DFT results

* B2 IrAl: rev-vdW-DF2 volume 13.6 Å³ per atom
* ε-TaN (P-62m): rev-vdW-DF2 volume 11.4 Å³ per atom; vs experimental value: volume = 11.34 Å³/atom (diffraction)